Calculated properties

Formula, Space group, System, measured, Theory, Result
CdCl2, R-3m, on the lattice of CdBr2, "unstrained CdCl2 (R-3m): band gap = 6.4 eV (single crystal, near-normal-incidence reflectance)", PBE0@PBE, computed E_gap 5.46 eV
orthorhombic GaCuSSe, #24, -, -, DFT-PBE, mean atomic volume 21.1 Å³ per atom